Mg1 Nb1 O6 Ta1 in P-421m, biaxially strained by -3% in the (100) plane by GGA-PBEsol -> harmonic average of the effective mass of holes over crystal directions 3.359 m_0, total energy per atom referenced to zero strain 17.51 meV atom⁻¹, mean biaxial stress (tension positive) -8.209 GPa
Sb5 Si3 V4 in P-4m2 by GGA-PBE -> volume per atom 17.7 Å³ per atom
MnSe in Fm-3m by GGA-PBE (remark: not the ground state) -> Debye temperature from elastic constants 297.4 K; vs observed: Debye temperature = 360 K (cubic)
alpha-lead monoxide in P4/nmm by rVV10 -> density 9.634 g cm⁻³, ⟨dNN⟩ 2.274 angstrom, a 3.564 angstrom, lattice parameter c 6.059 angstrom, mean Pb-site bond distance (CN = 4) 2.499 angstrom; vs observed: density = 9.14 g/cm³ (litharge, tetragonal, specific gravity), a = 3.965, c = 4.996 Å (78 K, diffraction)
MoFe2Al in Fm-3m, on the lattice of CrFe2Al by GGA-PBEsol -> elastic stiffness coefficient c12 329.5 GPa, elastic stiffness coefficient c44 166.8 GPa, highest spin moment of any atom 0.378 μB, Poisson's ratio (Hill) 0.367, aggregate compressional wave velocity VP 7.567 km/s, S-wave velocity of the polycrystalline material 3.471 km/s
Ni1 Pt1 Si2 in Pmn21, uniaxially strained by +2% along [100] by GGA-PBEsol -> longest Ni–X distance (X = first-shell neighbor) 2.803 angstrom, average transverse strain -0.784 %
B4 Co1 Fe3 in Pm by r2SCAN meta-GGA -> average DOS within approximately ±0.2 eV of the Fermi level 0.578 states/eV per atom, spin polarization P close to the Fermi level -28.54 %, highest spin moment of any atom 2.081 μB
B4N3Sb in Amm2 by LDA+SOC (remark: doubtful: it includes the strain energy of another functional's geometry) -> ΔEf -0.05 eV/atom
PbZnTe2 in R-3m by GGA-PBE -> average DOS within approximately ±0.2 eV of the Fermi level 0.197 states/eV per atom, Fermi velocity averaged over the Fermi surface 6.102 10⁵ m/s
Al3 As1 B3 P5 in Pmm2 by MACE-MPA-0 (machine-learned potential) -> Debye temperature from elastic constants 489.2 K
Ge13 Si1 in R3m, biaxially strained by -1.5% in the (10-10) plane by r2SCAN meta-GGA -> calculated bandgap energy 0.40 eV
SiC (silicon carbide) in P3m1, under an applied pressure of 4.5 GPa by GGA-PBEsol -> calculated bandgap energy 1.63 eV; vs observed: SiC (4-layer polytype, P63mc) at ambient pressure: band gap = 3.27 eV (optical)
N5 Nb2 Ti3 in Immm, biaxially strained by +1% in the (001) plane by r2SCAN meta-GGA -> volume per atom 10.1 Å³ per atom
Al2 Co1 Ta1 in Fmmm by PET-OMat-S (machine-learned potential) -> isotropic shear modulus μ (Hill approximation) 33.20 GPa, VRH-averaged elastic modulus E 92.26 GPa, Poisson's ratio (Hill) 0.390, aggregate compressional wave velocity VP 4.723 km/s, S-wave velocity of the polycrystalline material 2.008 km/s, Debye temperature from elastic constants 275.2 K
AsCl3 (arsenous chloride) in R-3, under an applied pressure of 1 GPa by optB88-vdW -> harmonic average of the effective mass of holes over crystal directions 2.841 m_0
Al1 Ga1 N2 in Pmn21, uniaxially strained by +1.2% along [100] by WC -> CBM effective mass 0.24 m_0